Calculated properties

Within GGA-PBEsol, Ag$_{2}$ZnGeSe$_{3}$Te [Amm2] is found to have an electronic DOS in a window of about ±0.4 eV centered on the Fermi energy of 0.286 states/eV per atom and an energy relative to the Cm ordering of 26.07 meV atom⁻¹.
Ca$_{2}$CrP$_{3}$ [P-1] ((001) plane strained biaxially by -3%) was studied in r2SCAN+rVV10, where its cell volume per atom equals 19.3 A^3/atom.
Within r2SCAN+D3(BJ)-ATM+SOC, Zr$_{2}$ZnAl [Pmmm] is found to have a ΔE$_{f}$ of -0.39 eV atom⁻¹.
Within HSE, BaMg$_{2}$Si$_{2}$O$_{7}$ [C2/c] (ε$_{biax}$ = +4.5% in the (001) plane, all other strains zero) (remark: without LO-TO splitting) is found to have a maximum zone-center phonon frequency (no LO-TO splitting) of 1046 cm-1.
Within PET-OMat-S (machine-learned potential), Ru$_{3}$CuPtNi$_{7}$ [Pmmm] is found to have a Hill shear modulus of 80.54 GPa, a VRH Young's modulus of 213.8 GPa, a ν$_{VRH}$ of 0.327, a polycrystalline longitudinal sound velocity of 5.318 km/s, a S-wave velocity of the polycrystalline material of 2.695 km/s and an elastic Debye temperature θ$_{D}$ of 391.3 K.
Within GGA-PBEsol, Y$_{7}$LuC$_{3}$N [R3m] is found to have a cell volume per atom of 21.4 A^3/atom.
Experiment gives Ca2CdSb2 (Pnma) a volume of 29.25 Å³/atom (120 K, diffraction). Ca2CdSb2 [Cmc21] was studied in GGA-PBEsol, where its cell volume per atom equals 28.5 A^3/atom.
Li$_{3}$BrI$_{2}$ [Imm2] was studied in r²SCAN (remark: doubtful), where its m$_{h}$* (harmonic average over directions) equals 1.200 m₀.
Within r²SCAN, Mg$_{4}$TiSnO$_{8}$ [P-1] ((001) plane strained biaxially by -1%) is found to have a longest O bond length in the first coordination shell of 2.232 Å and a strain perpendicular to the (001) plane of 0.711 %.
Pt$_{5}$Ni$_{4}$Cu [P4/mmm] was studied in GGA-PBEsol, where its cell volume per atom equals 12.9 A^3/atom.
CH$_{4}$ [I-43m] was studied in LDA (remark: doubtful: the pseudopotential, basis or grid may have caused an error), where its m$_{h}$* (harmonic average over directions) equals 1.409 m₀.
Within AM05, Sr$_{2}$LiPd$_{4}$Sb$_{3}$ [P-4m2] (remark: doubtful) is found to have an electronic DOS in a window of about ±0.2 eV centered on the Fermi energy of 0.403 states/eV per atom.